First-principles data

Task: estimate the hybrid DFT (HSE06) result for rhombohedral InGa5Al2Sb8 (space group R3m, #160).
Answer: calculated E_g (direct) 0.546 eV

Q: What does hybrid DFT (HSE06) give for Cs3K2AuSb2 (space group R-3m) (+2.4% biaxial strain in the (0001) plane)?
A: The calculated E_g (direct) is 1.824 eV.

Task: estimate the DFT-PBEsol result for rhombohedral CuRhO2 (space group R-3m, #166) (at the lattice parameters of CuGaO2).
Answer: calculated E_g (direct) 0.922 eV

Q: What does PBE0+SOC give for monoclinic AlNbO4 (space group C2/m)?
A: The calculated E_g (direct) is 6.127 eV.

Q: What does HLE17 give for hexagonal KZnSb (space group P6_3/mmc, #194)?
A: The calculated E_g (direct) is 0.764 eV.

Q: What does WC give for rhombohedral HfSeH2 (space group R3m, #160) (biaxially strained by -2.25% in the (0001) plane)?
A: The calculated E_g (direct) is 0.504 eV.

Q: What does hybrid DFT (HSE06) give for monoclinic SrCaMgSe3 (space group C2/c, #15)?
A: The calculated E_g (direct) is 3.171 eV.

Q: What does hybrid DFT (HSE06) give for SiN2 (space group Pa-3) (-2.4% biaxial strain in the (001) plane)?
A: The calculated E_g (direct) is 7.324 eV.

Q: What does hybrid DFT (HSE06) give for orthorhombic B5N3P2 (space group Imm2, #44)?
A: The calculated E_g (direct) is 0.971 eV, the harmonic average of the effective mass of holes over crystal directions is 0.354 m_0 and the median photon energy hν for optical transitions is 8.742 eV.

Q: What does rev-vdW-DF2 give for monoclinic Mg3Zn3S2Te3Se (space group Cm, #8) ([010] axis strained uniaxially by -2%)?
A: The calculated E_g (direct) is 1.292 eV.

When unstrained WO3 (P21/c) is measured, the smallest direct gap is 3.5 eV (direct optical gap, photoelectrochemical).
Task: estimate the vdW-DF-C09 result for tetragonal WO3 (space group P-42_1m, #113) (-2.25% (100) biaxial strain, out-of-plane dimension fixed) (remark: doubtful: the cells may differ in a second way, such as a distortion that only some of them made, so their differences needn't come from the stated change).
Answer: calculated E_g (direct) 1.446 eV

Measurements on GaAs0.5Sb0.5 (alloy, F-43m) find a band gap of 0.81 eV.
Task: estimate the M06-SX result for orthorhombic Ga2AsSb (space group Pmm2, #25).
Answer: calculated E_g (direct) 0.659 eV

Q: What does rev-vdW-DF2 give for SiSSe (space group Cmmm) (at 4 GPa)?
A: The calculated E_g (direct) is 1.654 eV.

Task: estimate the DD-r2SCANH result for tetragonal CsCdAs (space group P4/nmm, #129).
Answer: calculated E_g (direct) 1.084 eV

Q: What does hybrid DFT (HSE06) give for tetragonal MgAg2SiSe4 (space group I-42m, #121) ([001] axis strained uniaxially by +1.5%)?
A: The calculated E_g (direct) is 1.832 eV, the elastic strain energy is 0.601 meV atom⁻¹ and the uniaxial stress σ (positive in tension) is 0.513 GPa.

Q: What does HSE06+D3 give for RbTaSBr4 (space group C2) (remark: doubtful: it relaxed to a cell whose proportions differ from the given one's by over 8%)?
A: The calculated E_g (direct) is 3.391 eV.

Q: What does DFT (r2SCAN) give for orthorhombic Li4CuNBrCl (space group Imm2, #44)?
A: The calculated E_g (direct) is 1.486 eV.

Task: estimate the hybrid DFT (HSE06) result for monoclinic KRbLaYTe4 (space group P2/m, #10) (biaxially strained by +1.6% in the (001) plane).
Answer: calculated E_g (direct) 2.250 eV, elastic strain energy 3.354 meV atom⁻¹ and mean in-plane stress σ_∥ (positive = tensile) 0.855 GPa

Task: estimate the GW (G0W0@PBE) result for triclinic Al2IClBr4 (space group P1, #1).
Answer: calculated E_g (direct) 5.218 eV

Task: estimate the CAM-B3LYP result for BaTa2As2O11 (space group R-3m) (+2.4% biaxial strain in the (11-20) plane, other dimensions held).
Answer: calculated E_g (direct) 7.452 eV

Task: estimate the hybrid DFT (HSE06) result for Pb3SnS4 (space group C2/m) (+1.5% biaxial strain in the (001) plane, other dimensions held).
Answer: calculated E_g (direct) 0.716 eV

Task: estimate the r2SCAN+D3(BJ)+SOC result for monoclinic Sb4O2S2TeSe (space group Cm, #8) ([010] axis strained uniaxially by +1%).
Answer: calculated E_g (direct) 0.925 eV

Task: estimate the MS1 result for tetragonal AlGe2Sb (space group I-42d, #122) (biaxially strained by +1.6% in the (001) plane).
Answer: calculated E_g (direct) 0.375 eV

Q: What does DFT-PBEsol give for rhombohedral BaSrS2O8 (space group R-3, #148) (at 5 gigapascals)?
A: The calculated E_g (direct) is 6.317 eV.

As measured, Cd2ZnSe3 (alloy, P63mc) has a band gap of 1.99 eV (295 K, photoluminescence).
Q: What does DD-RSH-CAM give for orthorhombic Cd2ZnSe3 (space group Cmc2_1, #36)?
A: The calculated E_g (direct) is 2.283 eV.

Task: estimate the HSE06+D3 result for trigonal HfRuI6 (space group P-31m, #162) (biaxially strained by -1.5% in the (0001) plane).
Answer: calculated E_g (direct) 2.599 eV, elastic strain energy 0.966 meV atom⁻¹ and mean in-plane stress σ_∥ (positive = tensile) -0.237 GPa

Task: estimate the rVV10 result for BaAs2Te4 (space group R-3m) (remark: doubtful: the gap is so narrow that the bands may be crossed or inverted).
Answer: calculated E_g (direct) 0.175 eV

Q: What does DD-r2SCANH give for cubic Hf4Au4InGa3 (space group P-43m, #215) (at 4 gigapascals)?
A: The calculated E_g (direct) is 0.861 eV.

Task: estimate the hybrid DFT (HSE06) result for RbC2N2Br (space group C2/m) (on the lattice of KC2N2Br) (remark: doubtful: the cell isn't fully relaxed).
Answer: calculated E_g (direct) 7.002 eV

When unstrained SrIn2O4 (orthorhombic, Pnma) is measured, the band gap is 3.67 eV (powder, diffuse reflectance).
Task: estimate the hybrid DFT (HSE06) result for SrIn2O4 (space group Pnma) (+1.2% uniaxial strain along [001]).
Answer: calculated E_g (direct) 3.533 eV

Q: What does hybrid DFT (HSE06) give for Mg3ZnO4 (space group Pmmm) (-1% uniaxial strain along [010])?
A: The calculated E_g (direct) is 5.467 eV.

Q: What does hybrid DFT (HSE06) give for Ga3AlBAs5 (space group R3m) (on the lattice of Ga3AlBP5)?
A: The calculated E_g (direct) is 1.022 eV.